In the lab, CdI2 (P63mc) shows a smallest direct gap of 3.8 eV (at an unstated temperature, by optical reflectivity, on a single crystal). We ran HSE06@PBE on a 2D slab of 4H-CdI2 (3 ML) and found that its calculated lowest direct bandgap is 3.289 eV.
When the tetragonal ordered Ge0.5Si0.5O2(100) surface (P-42_1m) (4.3-Å-thick slab) is calculated with GGA-PBEsol, the mean nearest-neighbour distance is 1.741 Å, the distance between the top and bottom atomic planes of the slab is 4.019 Å and the shortest interatomic contact is 1.703 Å.
When the orthorhombic ordered Hf0.5Ti0.5Si2(110) surface (F222) (4.2-Å-thick slab) is calculated with GGA-PBEsol, the mean nearest-neighbour distance is 2.460 Å, the distance between the top and bottom atomic planes of the slab is 3.041 Å and the shortest interatomic contact is 2.393 Å.
When the trigonal In3NP2(11-20) surface (P3m1) (3.9-Å-thick slab) is calculated with PET-OMAD-S (machine-learned potential), the surface energy γ is 0.49 J m-2.
We ran r²SCAN on a neutral native silicon interstitial in cubic Li15Si4 (I-43d) (cell size N_atoms = 38) and found that its mean density of states in a window of roughly ±0.4 eV centred on E_F is 0.128 states/eV per atom.
We ran PBE+D3(BJ) on neutral interstitial lithium in rhombohedral SrMgSe2 (R-3m) (in-plane biaxial strain of -1.5%, (0001) orientation (pseudocubic {111}), 28-atom simulation cell, elemental phases as reference) (remark: doubtful: it includes the strain energy of another functional's geometry) and found that its ΔE_f is 0.67 eV.
When a (110) film of Pd (about 8 Å thick, with Cu for the outermost Pd) is calculated with GGA-PBE, the mean density of states in a window of roughly ±0.2 eV centred on E_F is 1.404 states/eV per atom.
When PdNi3 (Pmmm) is calculated with MACE-MPA-0 (machine-learned potential), the Voigt–Reuss–Hill shear modulus is 77.33 GPa and the E_VRH is 204.1 GPa.
When the rhombohedral ordered Ga0.5Al0.5Sb(11-20) surface (R3m) (11.0-Å-thick slab) is calculated with PBEsol+D3, the calculated bandgap is 0.59 eV.
When the half-Heusler MgPtSb(110) surface (F-43m) (11.2-Å-thick slab) is calculated with GGA-PBE, the surface energy γ is 0.84 J m-2.
We ran GGA-PBEsol on the tetragonal RuCuAl2(110) surface (P4/mmm) (10.7-Å-thick slab) (remark: doubtful) and found that its electronic density of states at the Fermi level N(E_F) is 0.353 states/eV per atom.
When monoclinic ordered MoS0.5Se1.5 (Cm) is calculated with PBE+D3(BJ), the mean interlayer d-spacing is 6.266 Å.
In experiments on ZnTiO3 (R3c), a = 5.095, c = 13.718 Å (LiNbO3 type). In experiments on ZnTiO3 (R-3), the density is 5.16 g/cm³. When LiNbO3-type ZnTiO3 (R3c) is calculated with GGA-PBEsol, the unit cell dimension a is 5.078 Å, the cell length c is 13.73 Å, the crystal density is 5.239 g/cm3, the mean nearest-neighbour distance is 1.892 Å and the average nearest-neighbor distance around Ti (CN = 3) is 1.862 Å.
In experiments on BaPd2As2 (I4/mmm), a = 4.486, c = 10.315 Å (high-temperature form, ThCr2Si2 type). When ThCr2Si2-type BaPd2As2 (I4/mmm) is calculated with r²SCAN, the unit cell dimension a is 4.493 Å and the cell length c is 10.59 Å.
When Sn2TeSe (P4/mmm) is calculated with HSE03 (remark: doubtful: it includes the strain energy of another functional's geometry), the alloy formation enthalpy from the Fm-3m parent compounds SnTe and SnSe is 20.12 meV/atom.
Experimentally, BN (cubic, F-43m) has an electron affinity of -0.3 eV. When a 2D slab of rhombohedral BN (2 ML) is calculated with r²SCAN (remark: doubtful), the electron affinity is 1.02 eV.
We ran GGA-PBE on neutral germanium on the selenium site (site 1 of 3) in hexagonal La3CuGeSe7 (P6_3) (24-atom cell, μ_i = μ_i(pure element)) and found that its ΔE_f is 2.99 eV.
We ran PET-OMat-S (machine-learned potential) on orthorhombic TiNiSi2 (Pmn2_1) and found that its V/N is 13.1 Å³ per atom.
As measured, K2SnO3 (Pnma) has a volume of 17.66 Å³/atom (diffraction). When K2SnO3 (Pnma) is calculated with SevenNet-0+D3(BJ) (machine-learned potential), the V/N is 17.7 Å³ per atom.
In experiments on NiSi (Pnma), the volume is 12.09 Å³/atom (diffraction). We ran GGA-PBE on NiSi (Pmmn) and found that its V/N is 11.7 Å³ per atom.
We ran GGA-PBEsol on the rhombohedral Ge3C(11-20) surface (R3m) (7.2-Å-thick slab) and found that its surface energy γ is 0.73 J m-2.
When a sheet of In2SeS (R3m) (3 layers) is calculated with HSE (remark: doubtful), the electron affinity is 4.45 eV.
When monoclinic Sc2YAlSi4O14 (C2) is calculated with GGA-PBEsol, the V/N is 11.4 Å³ per atom.
We ran SevenNet-l3i5 (machine-learned potential) on RuNiGeSi (P21) and found that its Voigt–Reuss–Hill shear modulus is 53.57 GPa, its E_VRH is 145.8 GPa and its Poisson's ratio (Hill) is 0.361.